ordered Mg0.5Zn0.5S (space group P-4m2, #115)
functional: MACE-MPA-0+D3(BJ) (machine-learned potential)
E_form: -1.18 eV/atom

β-trisilicon tetranitride
functional: PBE+D3(BJ)
mean atomic volume: 10.4 A^3/atom
expt.: volume 10.39 Å³/atom (150 K, diffraction)

Cu2Ni (space group Fm-3m, #225)
functional: DFT (PBEsol)
a-axis lattice constant: 5.393 Å
density ρ: 7.867 g/cm^3
mean NN distance: 2.335 Å

Ti2Sr2Sb2OF2 (space group I4/mmm, #139), +0.5% (001) biaxial strain
functional: DFT (PBE)
density of states within about 0.2 eV of the Fermi energy: 0.402 states/eV per atom
strain energy: 0.396 meV atom⁻¹
half-trace of the in-plane stress tensor (compression negative): 0.722 GPa